At the MACE-MPA-0 (machine-learned potential) level, orthorhombic Co7Fe (Cmm2) (remark: without LO-TO splitting) shows a highest zone-center phonon of 233 cm⁻¹.
According to SevenNet-l3i5 (machine-learned potential), cubic BiK2NbO6 (Fm-3m) (remark: without LO-TO splitting) has a highest zone-center phonon of 772 cm⁻¹.
According to DFT-PBE, NbN (Fm-3m) (remark: without LO-TO splitting) has a highest zone-center phonon of 376 cm⁻¹.
At the PET-OMat-S (machine-learned potential) level, rhombohedral Br2HgP2Y2 (R3m) (remark: without LO-TO splitting) shows a highest zone-center phonon of 334 cm⁻¹.
At the PBE+D3(BJ) level, orthorhombic B2NP (Cmm2) (P = 4.5 GPa) (remark: without LO-TO splitting) shows a highest zone-center phonon of 1258 cm⁻¹.
At the PBE+D3(BJ) level, trigonal BrCl2K3 (P-3m1) (ε_biax = +2% in the (0001) plane) (remark: without LO-TO splitting) shows a highest zone-center phonon of 138 cm⁻¹.
At the DFT-PBE level, hexagonal diamond silicon (P63/mmc) (remark: without LO-TO splitting) shows a highest zone-center phonon of 497 cm⁻¹. In experiments on Si (P63/mmc), the highest zone-centre phonon is 516 cm⁻¹ (4-layer polytype, powder, Raman at room temperature).
According to DFT-PBEsol, monoclinic ordered Ge0.25Si0.75O2 (C2/m) (ε_biax = -1% in the (100) plane) (remark: without LO-TO splitting) has a highest zone-center phonon of 908 cm⁻¹.
At the PET-MAD-S 1.6+D3(BJ) (machine-learned potential) level, a sheet of InGaS2 (remark: without LO-TO splitting) shows a highest zone-center phonon of 335 cm⁻¹.
At the DFT-PBEsol level, orthorhombic HfO6Si2 (C222) (remark: without LO-TO splitting) shows a highest zone-center phonon of 1148 cm⁻¹.
At the SevenNet-0+D3(BJ) (machine-learned potential) level, rhombohedral GeO4Zr (R-3m) (remark: without LO-TO splitting) shows a highest zone-center phonon of 628 cm⁻¹. As measured, GeO4Zr (I41/a) has a highest zone-centre phonon of 802 cm⁻¹ (powder, Raman spectroscopy).
According to Stillinger-Weber (force field), hexagonal cadmium selenide (ε_biax = +0.75% in the (0001) plane) (remark: without LO-TO splitting) has a highest zone-center phonon of 257 cm⁻¹.
At the SevenNet-l3i5 (machine-learned potential) level, tetragonal Al4CuRu (I422) (remark: without LO-TO splitting) shows a highest zone-center phonon of 354 cm⁻¹.
According to SevenNet-0+D3(BJ) (machine-learned potential), orthorhombic I2SSb2Se (Pmn21) (remark: without LO-TO splitting) has a highest zone-center phonon of 266 cm⁻¹.
According to PET-OMat-S (machine-learned potential), Ni2PAs (Amm2) (remark: without LO-TO splitting) has a highest zone-center phonon of 338 cm⁻¹.
At the PET-OMAD-S (machine-learned potential) level, LuScInN3 (Imm2) (remark: without LO-TO splitting) shows a highest zone-center phonon of 519 cm⁻¹.